OFR2 gives MnRhPdGa (F4̄3m) an atomic volume of 14 Å³/atom.

rev-vdW-DF2 predicts that Mo₂PtS₆ (P3̄m1) has an atomic volume of 18 Å³/atom.

PET-OMat-S (machine-learned potential) gives Ag₅Se₂Cl (C2/m) an E_f of -0.2 eV atom⁻¹.

DFT (LDA) predicts that In₅GaAl₂N₄As₄ (Pm) (on the lattice of In5GaAl2N4P4) has a density of states N(E) averaged over approximately EF ± 0.4 eV of 0.089 states/eV per atom.

DFT-r2SCAN gives Hf₆CrSn₂ (P6̄2m) (+1.2% biaxial strain in the (10-10) plane) a reflectance at 589 nm of 48.20 %, a n at 589 nm of 3.334, an optical extinction coefficient at a wavelength of 589 nm of 2.639, a n at 193 nm of 1.680 and an optical extinction coefficient at a wavelength of 193 nm of 2.096.

DFT-r2SCAN predicts that Ti₄SnC₂Se (P6̄m2) (at 10 GPa) has a calculated Eg of 0.0 eV.

DFT-r2SCAN predicts that Sc₄BiSe₃ (I4/mmm) has an E_f of -1.5 eV atom⁻¹.

DFT-r2SCAN predicts that In5GaTe8 (I-4) (-3% uniaxial strain along [001]) has an atomic volume of 33 Å³/atom.

r²SCAN+rVV10 predicts that MoPd5 (Cmmm) has an atomic volume of 15 Å³/atom.

MACE-MPA-0 (machine-learned potential) gives Ta₂MnPd₉ (I4/mmm) (+1.2% uniaxial strain along [100]) (remark: not the ground state) an atomic volume of 16 Å³/atom.

PBE+U gives Na4Mn3ZnF12 (Im-3m) an a of 8.329 Å.

SevenNet-0 (machine-learned potential) predicts that BaLa₄Y₄ (I4/mmm) has an atomic volume of 37 Å³/atom.

DFT-PBEsol predicts that CsLiTlBi (R3m) has a harmonic mean of the directional hole effective masses of 0.344 m₀.

DFT-r2SCAN gives Mg₃SnSe₂Te₂ (R3m) (-2.4% biaxial strain in the (11-20) plane) a c-axis lattice parameter of 39.85 Å, a mass per unit volume of 5.166 g cm⁻³, a mean NN distance of 2.804 Å, a minimum distance from Te to its nearest neighbors of 2.864 Å, a longest Te bond length in the first coordination shell of 3.094 Å and an out-of-plane strain normal to (112̄0) of 1.913 %.

HSE06+D3 predicts that PbH4 (C2/c) has a calculated Eg of 5.3 eV.

DD-RSH-CAM predicts that SrHfO₃ (R3̄c) has a calculated lowest direct band-gap energy E_dir of 7.057 eV. In experiments on SrHfO3 (Pnma), the band gap is 6.1 eV (film, spectroscopic ellipsometry).